First-principles data

Compound & Space group & System & expt. & Method & Remark & Result \\
\hline
Co$_{3}$Ti$_{3}$GeSi$_{2}$ & P31m, No. 157 & neutral Ti-on-Si antisite defect (TiSi), 27 atoms/cell & - & PBE & - & average nearest-neighbor outward relaxation at the defect site 0.100 Å; largest displacement of a host atom 0.192 Å \\
VTaO$_{4}$ & Cmmm, No. 65 & - & - & vdW-DF & - & magnetic moment per atom 0.33 μB/atom \\
NbWS4 & Pm & - & - & PBE+D3(BJ) & - & a 5.615 Å; b 3.233 Å; lattice parameter c 6.176 Å; D$_{calc}$ 6.296 g cm⁻³; mean nearest-neighbour distance 2.418 Å; conventional-cell β 107.7 deg \\
wurtzite indium arsenide (10$\bar{1}$0) & P6$_{3}$mc, No. 186 & thickness t = 3.7 Å & InAs (F-43m): surface energy = 0.43 J/m² (single crystal, (110) face, indentation) & r²SCAN & - & surface energy per unit area 0.43 J/m² \\
WMoSeTe3 & P3m1 & neutral W-on-Mo antisite, 24-atom cell, from the pure elements & - & SevenNet-l3i5 (machine-learned potential) & doubtful: it includes the strain energy of another functional's geometry & formation energy 0.48 eV \\
ZnCa$_{2}$N$_{2}$ & I4/mmm, No. 139 & neutral N vacancy defect (VN), 25-site supercell, all Δμ = 0 relative to the elemental phases & - & PET-OMat-S (machine-learned potential) & - & formation energy 1.31 eV \\
MoIrO$_{5}$ & Amm2, No. 38 & - & - & SevenNet-0 (machine-learned potential) & - & bulk modulus K 176 GPa \\
rutile hafnium oxide (001) & - & thickness t = 4.9 Å & - & PBE & - & mean nearest-neighbour distance 2.005 Å; extent of the slab's atomic coordinates along the surface normal 3.097 Å; shortest interatomic distance 1.986 Å \\
AgCa$_{2}$Ge (010) & Amm2, No. 38 & thickness t = 5.8 Å & - & PBEsol & - & density of states within about 0.2 eV of the Fermi energy 0.692 states/eV per atom \\
TiSeTe & P-3m1 & neutral Se-on-Te antisite, under +1% of biaxial strain in the (0001) plane (on the ordered crystal's own axes), 24-atom cell, from the pure elements & - & optB88-vdW & doubtful: it includes the strain energy of another functional's geometry & formation energy -0.78 eV \\
LiAgCl2 & P4/mmm & (110) surface, 10.7 Å film & - & RPBE & - & CBM depth below vacuum 3.32 eV \\
ZrNbCN & P4/mmm & V substituting for Zr, 25% V & - & WC & doubtful & total magnetization of the cell 0.001 Bohr magnetons; highest spin moment of any atom 0.001 Bohr magnetons \\
Sn$_{2}$ZnNa$_{6}$ & C2/m, No. 12 & - & - & PBEsol & - & density of states within about 0.2 eV of the Fermi energy 0.114 states/eV per atom \\
ZrSe$_{2}$ (zirconium diselenide) & Pca2$_{1}$, No. 29 & (100) surface plane, thickness t = 13.3 Å & - & PBE & doubtful: it includes the strain energy of another functional's geometry & surface energy per unit area 0.71 J/m² \\
cristobalite-type germanium dioxide & P4$_{1}$2$_{1}$2, No. 92 & neutral F interstitial defect (F$_{i}$), 24 atoms/cell & - & PBE & - & total magnetization of the cell 1 Bohr magnetons; highest spin moment of any atom 0.373 Bohr magnetons \\
IrNbGe (010) & Pnma, No. 62 & thickness t = 5.9 Å & - & PBE & - & surface energy per unit area 2.26 J/m² \\
TeO$_{2}$ (tellurium dioxide) & - & (001) film, ca. 9 Å thick, outermost tellurium exchanged for selenium & - & HSE06@PBE & - & calculated min. direct gap 4.019 eV \\
In3ScAl2N6 & P31m & - & - & r²SCAN & - & a 5.869 Å; lattice parameter c 5.444 Å \\
orthorhombic iron ditelluride (010) & - & thickness t = 18.8 Å & bulk FeTe2 (marcasite, Pnnm): band gap = 0.92 eV (polycrystal, thermal gap, from data above 600 K) & LDA & doubtful & calculated E$_{gap}$ 0.00 eV \\
WS$_{2}$ (tungsten disulfide) & - & sheet, -2% in-plane biaxial strain & - & revPBE & - & E$_{vac}$ − E$_{VBM}$ 5.52 eV \\
ZnAl2SiO6 & P-3m1 & - & - & PBE+D3(BJ) & - & a 2.912 Å; lattice parameter c 14.02 Å \\
cubic indium nitride (110) & - & thickness t = 10.7 Å & bulk InN (zincblende, F-43m): band gap = 0.61 eV (direct) & HSE06 & - & calculated min. direct gap 1.036 eV \\
ZrSnS3Se & P3m1 & Cl substituting for S (site 2 of 3), 1 in 12 & - & r2SCAN+D3(BJ) & - & a 3.718 Å; lattice parameter c 11.95 Å; average nearest-neighbor distance at the 3-coordinate dopant site 2.763 Å; ΔV/V (per-atom volumes) 0.863 % \\
Y8BiSb3S6 & P-6m2 & - & - & PET-OMat-S (machine-learned potential) & - & mean atomic volume 28.0 A^3/atom \\
B$_{4}$Sb$_{3}$As & P$\bar{4}$3m, No. 215 & - & - & PBEsol & doubtful: it includes the strain energy of another functional's geometry & ΔE$_{mix}$ vs. F$\bar{4}$3m BAs and F$\bar{4}$3m BSb 42.52 meV atom⁻¹ \\
W3MoSi8 & Pmmm & Ge substituting for Si (next to 1 Mo, 5 Si and 4 W), 1 in 16 & - & PET-OMat-S (machine-learned potential) & - & substitution energy 0.75 eV \\
TiZrSr$_{2}$O$_{6}$ (100) & I4/m, No. 87 & thickness t = 11.2 Å & - & B3LYP & - & calculated E$_{gap}$ 4.86 eV \\
AlSb & F-43m & - & volume = 28.86 Å³/atom (diffraction) & PET-OMAD-S (machine-learned potential) & - & mean atomic volume 29.2 A^3/atom \\
delta-Ni$_{2}$Al$_{3}$ & - & - & a = 4.04 Å (δ, hP5) & PBE & - & a 4.031 Å; lattice parameter c 4.930 Å \\
ZrAsP & Pmc2$_{1}$, No. 26 & - & - & PBEsol & - & D$_{calc}$ 6.243 g cm⁻³; mean nearest-neighbour distance 2.647 Å; a 3.578 Å; b 8.876 Å; lattice parameter c 6.604 Å; average nearest-neighbor distance around As (CN = 7) 2.732 Å \\
ZnMnCl$_{4}$ & C2/m, No. 12 & sheet, 2-layer slab & - & rVV10 & - & mean nearest-neighbour distance 2.513 Å; vertical distance between the top and bottom atoms 8.597 Å; average spacing between neighboring layers 5.794 Å \\
BiRb$_{3}$ (0001) & P6$_{3}$/mmc, No. 194 & thickness t = 5.8 Å & - & PBE & - & E$_{vac}$ − E$_{VBM}$ 2.16 eV \\